DFT results

We ran hybrid DFT (HSE06) on alpha-CuInSe2 (sheared by +3.6% between the [001] and [100] axes) and found that its computed E_gap is 0.70 eV. Experiment gives unstrained CuInSe2 (I-42d) a band gap of 1.03 eV. We ran DFT (LDA) on Pb3SnS4 (space group Pmm2, no. 25) ([010] axis strained uniaxially by +1.2%) and found that its computed E_gap is 0.00 eV. When Na2IrF6 (space group P-31m, no. 162) (at a pressure of 7.5 GPa) is calculated with hybrid DFT (HSE06) (remark: doubtful), the computed E_gap is 2.01 eV. We ran hybrid DFT (HSE06) on BaPdS2 (space group Cmcm, no. 63) and found that its computed E_gap is 1.49 eV. We ran PBEsol+SOC on Mn2PtNiN (space group P4/mmm, no. 123) (at a pressure of 10 GPa) and found that its computed E_gap is 0.00 eV. When Mg2Cd3S3Se2 (space group Imm2, no. 44) ([001] axis strained uniaxially by -1%) is calculated with PBEsol+D3(BJ), the computed E_gap is 1.43 eV. We ran PBE0 on BaSb (space group P-6m2) and found that its computed E_gap is 1.28 eV. We ran HISS on Y2OsNiGe4 (space group Amm2, no. 38) and found that its computed E_gap is 0.00 eV. When Pd4Ag5 (space group Immm, no. 71) (-3% (100) biaxial strain) is calculated with r2SCAN+D3(BJ)-ATM, the computed E_gap is 0.00 eV. We ran DFT (r2SCAN) on FePd2Au (space group P4/mmm) (spins parallel) and found that its computed E_gap is 0.00 eV. When YTaN2O (space group Ima2) is calculated with HLE17, the computed E_gap is 1.29 eV. When YTaN2O (alloy, Pnma) is measured, the band gap is 2.1 eV (diffuse reflectance). When KPF6 (space group R-3, no. 148) is calculated with evGW0@r2SCAN, the computed E_gap is 13.13 eV.